Q: What does r2SCAN give for baddeleyite-type TaNO?
A: The calculated smallest direct gap is 2.548 eV.
When TaNO (P21/c) is measured, the smallest direct gap is 2.67 eV (powder, optical).

Q: What does LDA give for rhombohedral bismuth titanium aluminum oxide Bi2TiAlO6 [R3, #146]?
A: The calculated band gap is 0.00 eV.

Q: What does PBE give for trigonal ordered Mg0.125Cd0.375Zn0.5O [P3m1, #156] (ε = +1% along [0001], all other strain components zero)?
A: The energy relative to the unstrained cell is 0.706 meV/atom and the uniaxial stress, positive in tension is 1.870 GPa.

Task: estimate the PBEsol result for In2AlAs3 [Pm] (-1.2% uniaxial strain along [100]) (remark: doubtful: the gap is so narrow that the bands may be inverted).
Answer: mean electron mass 0.03 electron masses

Task: estimate the PBEsol result for Hf4AuCu [C2/m].
Answer: volume 19.1 Å³ per atom

Task: estimate the PBEsol result for an isolated sheet of BiSbSe3 (biaxial strain ε∥ = +0.75%).
Answer: lowest optical phonon at the zone centre (negative if imaginary) 44.78 cm⁻¹

Task: estimate the PW91 result for tetragonal CrN (chromium(III) nitride) [I4/mmm, #139] (-2.4% uniaxial strain parallel to [110]).
Answer: density of states within about 0.4 eV of the Fermi level 0.522 states/eV per atom and largest spin moment on one atom 2.186 μB
When unstrained CrN (NaCl type) is measured, the ordered moment is 2.4 μB (for Cr, low temperature, neutron diffraction).

Task: estimate the LDA result for cubic Pt3Al7 intermetallic [Im-3m, #229] (biaxial ε∥ = -2%, (110) plane) (remark: doubtful).
Answer: energy relative to the unstrained cell 8.089 meV/atom

Q: What does PBE give for trigonal ordered Mg0.25Zn0.75O [P3m1, #156] (remark: without LO-TO splitting)?
A: The top optical phonon is 574 cm⁻¹.

Task: estimate the LDA result for tetragonal sodium manganese fluoride Na2MnF4 [I4/mmm, #139].
Answer: net moment 0.00 μB per atom

Task: estimate the LDA result for zinc blende tin monocarbide [F-43m, #216].
Answer: shear modulus (Hill average) 93.05 GPa, Young's modulus (Hill average) 229.9 GPa, elastic constant C11 223.9 GPa, elastic constant C12 105.1 GPa and elastic constant C44 125.8 GPa

Task: estimate the PBEsol result for rhombohedral ordered RuGe0.25Si0.75 [R3, #146] (biaxial ε∥ = -2%, (0001) plane).
Answer: strain normal to the (0001) plane 1.417 %

Q: What does PET-OMat-S (machine-learned potential) give for VN [P63mc]?
A: The energy relative to the P63/mmc structure is 309.5 meV/atom.

Task: estimate the PBE result for rhombohedral Fe4O3S3 [R32, #155] (P = 5 GPa) (remark: not the ground state).
Answer: change in volume -9.574 %

Q: What does GW (G0W0@PBE) give for GaAl2PAs2 [P3m1] (+0.75% biaxial strain in the (0001) plane)?
A: The calculated band gap is 1.68 eV.

Q: What does MACE-MPA-0 (machine-learned potential) give for FeAgGa2 [Amm2]?
A: The bulk modulus is 87 GPa.